DFT results

| Formula | Symmetry | Case | Functional | Remark | Result | experiment |
|---|---|---|---|---|---|---|
| Mo5As2P3 | P-6m2 | on the lattice of Ta5As2P3 | DFT (r2SCAN) | - | density of states N(E) averaged over approximately EF ± 0.2 eV 0.490 states/eV per atom | - |
| AlGa3Ca | I4mm, tetragonal | at the lattice parameters of BaGa3Al | HISS | - | density of states N(E) averaged over approximately EF ± 0.2 eV 0.198 states/eV per atom | - |
| GaRu2Sc3 | P4/mmm, tetragonal | - | r2SCAN+D3(BJ) | - | density of states N(E) averaged over approximately EF ± 0.2 eV 0.464 states/eV per atom | - |
| YInO3 | Pnma | - | MACE-MPA-0 (machine-learned potential) | without LO-TO splitting | top zone-centre optical mode 603 cm^-1 | YInO3 (P63cm): highest zone-centre phonon 611 cm⁻¹ (powder, 295 K, Raman) |
| GaInNa2Se4 | I-42m, tetragonal | - | hybrid DFT (HSE06) | - | theoretical Eg (direct) 1.911 eV | - |
| FeCr2 | P-3m1, trigonal | 2.5 GPa | DFT (PBEsol) | - | minimum optical phonon frequency ω_min at the Γ point (imaginary modes negative) 151.5 cm^-1 | - |
| Ni4Sc2BCSi2 | Amm2, orthorhombic | - | DFT (PBEsol) | - | atomic volume 11.4 Å³ per atom | - |
| Sn4NiCu | P4/mmm, tetragonal | - | hybrid DFT (HSE06) | - | minimum optical phonon frequency ω_min at the Γ point (imaginary modes negative) 64.64 cm^-1 | - |
| GaNbO4 | F-43m | - | hybrid DFT (HSE06) | - | enthalpy of formation -2.45 eV/atom | - |
| Ga2SbS4 | I4/m, tetragonal | +2.4% (001) biaxial strain | mBEEF | doubtful: a missing or small moment may come from starting with too little spin, or none | density of states N(E) averaged over approximately EF ± 0.2 eV 0.701 states/eV per atom | - |
| Cd2Au2YMg | P-3m1, trigonal | +1% (0001) biaxial strain | hybrid DFT (HSE06) | without LO-TO splitting | top zone-centre optical mode 231 cm^-1 | - |
| Sn4CuIr | P4/mmm, tetragonal | - | DFT (LDA) | doubtful: it includes the strain energy of another functional's geometry | enthalpy of formation -0.14 eV/atom | - |
| AlWO4 | Cmmm, orthorhombic | uniaxial strain ∥ [001]: -4.5%, transverse dimensions constant | hybrid DFT (HSE06) | without LO-TO splitting | top zone-centre optical mode 945 cm^-1 | - |
| MgZrRh | P4/nmm | - | DFT (PBEsol) | - | minimum optical phonon frequency ω_min at the Γ point (imaginary modes negative) 91.91 cm^-1; phonon contribution to the basal-plane electrical resistivity at 300 K 19.13 μΩ·cm; e-ph resistivity at 300 K (I ∥ c) 43.43 μΩ·cm; e-ph coupling constant 0.290; electron mean free path at 300 K 8.199 nm | - |
| Nb2V3Al | R-3m | +1.2% biaxial strain in the (11-20) plane | DFT (PBEsol) | - | minimum optical phonon frequency ω_min at the Γ point (imaginary modes negative) 136.3 cm^-1 | - |
| Sr2PdIn3 | Cm | - | DFT (PBEsol) | - | atomic volume 26.7 Å³ per atom | - |
| lithium hexafluorotantalate | Fm-3m, cubic | at the lattice parameters of LiVF6 | hybrid DFT (HSE06) | - | theoretical band gap 8.52 eV | - |
| Mg3Ca3N4 | C2, monoclinic | - | DFT (PBEsol) | doubtful: the cell and its end members may not have kept one structure | E_mix (ref. Ca3N2 and Mg3N2, both R-3c) 63.35 meV/atom | - |
| Mg2Cd2HgSeTe4 | Cm | - | DFT (r2SCAN) | - | atomic volume 33.3 Å³ per atom | - |
| stannite copper zinc tin selenide | - | uniaxially strained by -0.8% along [110] | DFT (PBEsol) | - | theoretical band gap 0.00 eV | unstrained Cu2ZnSnSe4 (I-4): band gap 1.0 eV |
| tetragonal PbTiO3 | P4mm | +3% biaxial strain in the (100) plane, other dimensions held | hybrid DFT (HSE06) | - | theoretical band gap 3.21 eV | - |
| ordered Hf0.5Zr0.5Mn2 | F-43m, cubic | - | AM05 | - | total magnetic moment per atom 0.46 Bohr magnetons per atom | - |
| MoCr3W2 | Amm2, orthorhombic | - | r2SCAN+rVV10 | - | density of states N(E) averaged over approximately EF ± 0.2 eV 0.574 states/eV per atom | - |
| TlMgKF4 | I4mm, tetragonal | - | optB88-vdW | - | theoretical band gap 4.13 eV | - |